Computed values

Within PBEsol0, Y2ScAlO6 (yttrium scandium aluminum oxide) in #187 (at 9 GPa) is found to have a calculated band gap of 5.63 eV.
Within r2SCAN0, GaSbSe3 in #62 is found to have a calculated band gap of 2.17 eV.
SiCl3 in #12 was studied in LDA, where its calculated band gap equals 4.63 eV.
Within LDA, GaB4N5 in #160 is found to have a calculated band gap of 2.36 eV.
Within PBEsol, Pb2AsTaO6 in #38 is found to have a calculated band gap of 0.66 eV.
Within PW91, KYS2 (potassium yttrium sulfide) in #166 (on the lattice of KBiS2) is found to have a calculated band gap of 2.50 eV. Experiment gives KYS2 (R-3m) a band gap of 4.01 eV (doped, band edge in photoluminescence excitation).
Within PBE, Pt3NiSi4 (platinum nickel silicide) in #6 (-1.5% biaxial strain in the (001) plane, other dimensions held) is found to have a calculated band gap of 0.00 eV.
Within GW (G₀W₀@PBEsol), GeSi2O6 in C2 is found to have a calculated band gap of 7.42 eV.
Within HSE06@PBE, Ga3AlN4 in P-43m (-0.8% biaxial strain in the (001) plane) is found to have a calculated band gap of 3.68 eV. Measurements on Al0.25Ga0.75N (alloy, amorphous) find an optical gap of 4.1 eV (film, from transmission cutoff near 300 nm, UV-visible transmission).
VWC (vanadium tungsten carbide) in #31 was studied in r2SCAN, where its calculated band gap equals 0.00 eV.
Within HSE06@PBE, YInGaN3 in Imm2 is found to have a calculated band gap of 1.35 eV.
anatase-type SnO2 in I41/amd was studied in HSEsol, where its calculated band gap equals 3.13 eV. As measured, SnO2 (tetragonal, P42/mnm) has a band gap of 3.6 eV.
Pb4SnS3Te2 in #107 (+2% uniaxial strain along [110], other dimensions held) was studied in r2SCAN, where its calculated band gap equals 0.24 eV.
ordered In0.25Ga0.5Al0.25P in #115 (+1.5% uniaxial strain along [001]) was studied in GW (G₀W₀@PBEsol), where its calculated band gap equals 2.00 eV.
Within HSE06@PBE, ordered Ge0.5Si2.5N4 in #6 (+0.75% biaxial strain in the (001) plane) is found to have a calculated band gap of 5.47 eV.
Within HSE06@PBE, ordered Na1.5Li0.5ZnS2 in #44 (+2.4% uniaxial strain along [100]) is found to have a calculated band gap of 2.55 eV.